DFT results

| Compound | Space group | Case | Functional | Remark | Theoretical bandgap [eV] | experiment |
|---|---|---|---|---|---|---|
| ordered Si<sub>0.25</sub>Ge<sub>0.75</sub>O<sub>2</sub> | P-4 | ε<sub>biax</sub> = -1.2% in the (001) plane | r²SCAN+D3(BJ) | - | 4.97 | - |
| CoNb<sub>2</sub> | I4/mcm | - | HSE12 | - | 0.00 | - |
| NbPbP<sub>2</sub>O<sub>8</sub> | C2/m | at the lattice parameters of BaNbP<sub>2</sub>O<sub>8</sub> | optB86b-vdW | doubtful: a missing or small moment may come from starting with too little spin, or none | 0.00 | - |
| CaIrO3-type magnesium metagermanate | - | +1% biaxial strain in (100), no Poisson relaxation | DFT-LDA | - | 2.69 | unstrained MgGeO3 (Pbca): optical gap 5.68 eV (polycrystal, 295 K, diffuse reflectance) |
| NaC<sub>2</sub>S<sub>2</sub> | C2/m | - | HSE | - | 1.94 | - |
| HfS2 | Fd-3m | - | DFT-LDA | - | 0.23 | HfS2 (hexagonal): band gap 2.0 eV (indirect) |
| SnAg<sub>2</sub>BaS<sub>4</sub> | I222 | -3.6% strain along the [010] axis, no transverse cell relaxation | B1WC | - | 1.30 | unstrained SnAg2BaS4 (I222): band gap 1.77 eV (powder, UV-Vis-NIR diffuse reflectance) |
| Ga<sub>3</sub>P<sub>2</sub>As | Imm2 | - | B1WC | - | 2.23 | - |
| BaAl2S4 | Cccm | - | HSE | - | 4.82 | BaAl2S4 (cubic, Pa-3): band gap 4.1 eV |
| Cd<sub>2</sub>BaS<sub>3</sub> | Immm | at the lattice parameters of BaSr<sub>2</sub>S<sub>3</sub> | HSE | - | 1.23 | - |
| ZnCo<sub>2</sub>Si<sub>2</sub> | P4/mbm | - | DFT-LDA | - | 0.00 | - |
| Zn<sub>2</sub>HgCdMg<sub>2</sub>Te<sub>6</sub> | P2 | ε<sub>biax</sub> = +2.4% in the (001) plane | HSE | - | 0.96 | - |
| ordered Cd<sub>0.25</sub>Zn<sub>0.75</sub>Te | P-4m2 | +1.6% biaxial strain in (001), no Poisson relaxation | MN15-L | - | 1.47 | - |
| Zn<sub>3</sub>MgS<sub>2</sub>Se<sub>2</sub> | R3m | - | CAM-B3LYP+SOC | - | 5.12 | - |
| Ca<sub>2</sub>SrNP | P4/mmm | - | DD-r²SCANH | - | 1.46 | - |
| ordered Sc<sub>0.5</sub>Ga<sub>0.5</sub>N | P4mm | - | HSE | - | 1.51 | - |